Ti2Rh5Co2Al5 (P4mm) / rev-vdW-DF2 / calculated energy gap: 0.0 eV
Al3P2As (Pmm2), +2.4% shear strain between [001] and [100] / r2SCAN / calculated energy gap: 1.6 eV
S₄Se₆Sn₅ (P-3m1, #164) / WC / calculated energy gap: 0.4 eV [lab value: SnS0.8Se1.2 (alloy, P-3m1): optical gap = 1.53 eV (300 K, piezoreflectance)]
As₂Ga₂InSb (Imm2, #44), +1% biaxial strain in the (001) plane / PBEsol / calculated energy gap: 0.0 eV
CdLi₂Mn₃O₈ (R-3m, #166) / HSE03 / calculated energy gap: 2.7 eV
ZrGe2SiO8 (C2), C2 order with 50% unlike pairs / PW91 / calculated energy gap: 4.1 eV
ClCsFK (P4/mmm, #123) / HSE06@PBE / calculated energy gap: 6.1 eV
Ge₃SeTe₂ (C2/m, #12), at 3 GPa / HSE03 / calculated energy gap: 0.2 eV
AgGaSSe, freestanding sheet, on the lattice of InGaSSe / BLYP / calculated energy gap: 0.0 eV
NbSSeTaTe₂ (P3m1, #156), at 8 GPa / LDA / calculated energy gap: 0.0 eV
Fe₃PdPt₃ (R3, #146), on the lattice of Co3PdFe3 / PBE / calculated energy gap: 0.0 eV
C₇Nb₃Ta₂V₂ (R3m, #160), -3% uniaxial strain along [0001] / PBEsol / calculated energy gap: 0.0 eV
LaLuNb₂O₈ (I-4, #82) / PBE / calculated energy gap: 4.0 eV
Mg3SSeTe (P3m1) / HSE06 / calculated energy gap: 2.3 eV
B2NSb (P3m1) / HSE06 / calculated energy gap: 0.0 eV
Cd₃MnTe₄ (Pmm2, #25), +4.5% biaxial strain in the (001) plane / PBE / calculated energy gap: 0.6 eV
YIn2Cu3O6 (C2/m) / LDA / calculated energy gap: 1.2 eV
FMgNZn (P-6m2, #187), -1% biaxial strain in the (0001) plane / HSE06 / calculated energy gap: 1.0 eV
BiCl₆Cs₂Tl (Fm-3m, #225) / PBEsol / calculated energy gap: 1.8 eV
AsPSnZn (I2₁2₁2₁, #24), +0.75% uniaxial strain along [001] / PBEsol / calculated energy gap: 0.3 eV
GeO₄Sn (R-3m, #166) / PBEsol / calculated energy gap: 2.0 eV
CdHgS₄Zn₂ (P3m1, #156) / GW (G0W0 from PBE) / calculated energy gap: 1.2 eV
Se (Pmma), -1.5% biaxial strain in the (001) plane / PBE+D3(BJ) / calculated energy gap: 0.0 eV [lab value: unstrained Se (gray, helical chains, P3121): band gap = 1.84 eV]
FK (Fm-3m, #225), +1.5% uniaxial strain along [111] / GW (G0W0 from LDA) / calculated energy gap: 10.1 eV [lab value: unstrained FK (Fm-3m): band gap = 11.0 eV]
ZrWTe8 (P422) / optB86b-vdW / calculated energy gap: 0.0 eV
BaMg14Ga (Amm2), +0.5% biaxial strain in the (010) plane / LDA / calculated energy gap: 0.0 eV
AlAs₄Ga₃ (Pm, #6) / GW (G0W0 from PBEsol) / calculated energy gap: 1.0 eV [lab value: Ga0.75Al0.25As (alloy, F-43m): band gap = 1.81 eV (film, 300 K, direct, reflectivity)]
AsGaInP (Pm, #6) / HSE06@PBE / calculated energy gap: 1.2 eV
1T-Se₂Sn (P-3m1, #164), +1% biaxial strain in the (0001) plane / GW (G0W0 from PBE) / calculated energy gap: 0.6 eV [lab value: Se2Sn (P-3m1): band gap = 1.0 eV (n-type)]
Co₃Fe₅NiPt (Amm2, #38) / PBEsol / calculated energy gap: 0.0 eV
N₂SiZn (P3m1, #156), -1.6% uniaxial strain along [1-100] / PBE / calculated energy gap: 0.8 eV
LiNaS₂ (P-6m2, #187) / HSE03 / calculated energy gap: 2.0 eV